DFT results

Compound & Symmetry & System & Method & Remark & Result & experiment \\
\hline
C5H5Cl3Ti & P2_1/m & under 2 GPa pressure & rVV10 & doubtful & hole effective mass (harmonic mean over directions) 3.880 m_0 & - \\
TaCo2B & P21/c & - & DFT (PBEsol) & - & mean atomic volume 10 Å³ per atom & - \\
CoCu11 & C2/m & (010) biaxial strain, ε = +4.5% & DFT (r2SCAN) & - & density of states N(E) averaged over approximately EF ± 0.4 eV 0.340 states/eV per atom; spin polarization near the Fermi level -13.62 %; maximum local spin moment 1.932 μ_B; strain energy 38.08 meV per atom; average in-plane stress (σxx + σyy)/2 (tensile > 0) 10.93 GPa & - \\
Ti5C2N3 & Immm & (001) biaxial strain, ε = +3% & hybrid DFT (HSE06) & - & mean atomic volume 10 Å³ per atom & - \\
Sr4Cu4AsPBi2 & P-6m2 & - & optB88-vdW & doubtful: it includes the strain energy of another functional's geometry & formation energy per atom -0.7 eV per atom & - \\
CuAu-I-type platinum manganese & - & - & DFT (r2SCAN) & - & density of states N(E) averaged over approximately EF ± 0.4 eV 0.337 states/eV per atom; maximum local spin moment 4.028 μ_B & ordered moment = 4.3 μB (tetragonal, for Mn, 290 K) \\
Eu (europium) & P6_3/mmc & - & PBEsol+U & - & mean atomic volume 44 Å³ per atom & Eu (Im-3m): volume = 47.13 Å³/atom (5 K, diffraction) \\
Ni2Te & P6_3/mmc & - & MS0 & - & mean atomic volume 15 Å³ per atom & - \\
Pd7In & I4/mmm & -4.5% strain along [001], no Poisson relaxation & WC & - & density of states N(E) averaged over approximately EF ± 0.2 eV 1.210 states/eV per atom & - \\
Ni7CuN2 & P4/mmm & - & r2SCAN+SOC & - & total magnetic moment per atom 0.3 μB per atom & - \\
Fe3Si (triiron silicide) & Fm-3m & [001] axis strained uniaxially by -1.2% & hybrid DFT (HSE06) & - & density of states N(E) averaged over approximately EF ± 0.2 eV 0.288 states/eV per atom; spin polarization near the Fermi level -18.65 %; maximum local spin moment 2.954 μ_B & unstrained Fe3Si (Cu2MnAl type, Fm-3m): ordered moment = 2.15 μB (for Fe, Fe II site) \\
Pb3In2O5Se & P4/mmm & - & DFT (PBEsol) & doubtful: the cell is unstable against strain in DFT & C11 153.7 GPa; C12 123.7 GPa; C13 69.41 GPa; C33 99.07 GPa; C44 -45.43 GPa & - \\
Ag2SbOF5 & Imm2 & - & DD-PBE0 & - & calculated direct band gap 5.426 eV & - \\
ZrNi4Sb & F-43m & (001) biaxial strain, ε = +2.4% & HSE03 & - & total magnetic moment per atom 0.2 μB per atom & - \\
Mn2Mo2Cr3Ru & Pmmm & - & DFT (LDA) & - & total magnetic moment per atom 0.3 μB per atom & - \\
C6H22Br4N2Sn & P-1 & - & DFT (LDA) & doubtful: it includes the strain energy of another functional's geometry & formation energy per atom -0.5 eV per atom & - \\